compound; space group; functional; volume [Å³/atom]; lab value
KCsNH₅; Cm; LDA; 15.9; -
ScGeO; P4/nmm; MACE-MPA-0 (machine-learned potential); 15.9; -
ZnAuMg₆; I4/mmm; r2SCAN; 19.8; -
Mo₂Sn₂S₅Se₃; Cm; r²SCAN+D3(BJ)-ATM; 22.3; -
AuCuBa₂O₄; P4/mmm; PBEsol; 16.5; -
SnNb₄C₂P; P6̄m2; SevenNet-l3i5 (machine-learned potential); 15.0; -
NaNiO2; P21/c; PET-OMat-S (machine-learned potential); 10.2; NaNiO2 (C2/m): volume = 9.98 Å³/atom (diffraction)
In₂SbP; P4̄m2; MACE-MPA-0 (machine-learned potential); 31.2; -
BaLi₂SiSTeSe₂; Cm; PBEsol; 25.3; -
Al4CN2S; I-42m; PBEsol; 12.6; -
NiCoW; C2; r2SCAN; 12.0; -
MgSrO₂; P3₁21; mBEEF; 15.4; -
Ti₃Pb₂O₈; C2/m; MACE-MPA-0 (machine-learned potential); 14.1; -
GaAl₃Bi₄O₁₂; P2; PBEsol; 13.4; -
Ni₆Pd₆Fe₂CoMn; I4mm; PBEsol; 12.4; -
InSc₈S₄; I4/m; r2SCAN; 20.7; -
Hg₃Pb₃SeTeS₄; Cm; r2SCAN; 29.6; -
Tl₂PdBr₆; Fm3̄m; HSE06; 31.5; -
Hf4ON4; I4/m; PBEsol; 12.1; -
V₆B₃C; C2/m; PBEsol; 10.1; -
Sc4LiAg3Se8; I-4; HSE06; 21.7; -
CuO₂Br; R3̄m; PBEsol; 12.5; -
Be₄B; P4/nmm; r2SCAN; 7.9; volume = 8.00 Å³/atom (diffraction)
InAu; P6₃/mmc; PBEsol; 21.9; -